Calculated properties

MACE-MPA-0 (machine-learned potential) predicts that orthorhombic Cu3SmBa2O7 in #47 (+1.2% biaxial strain parallel to (001)) has a mean atomic volume of 14.2 Å^3/atom. Experimentally, unstrained Cu3SmBa2O7 (Pmmm) has a volume of 13.57 Å³/atom (diffraction). rev-vdW-DF2 predicts that W3MoO8 in P-6m2 has a mean atomic volume of 11.4 Å^3/atom.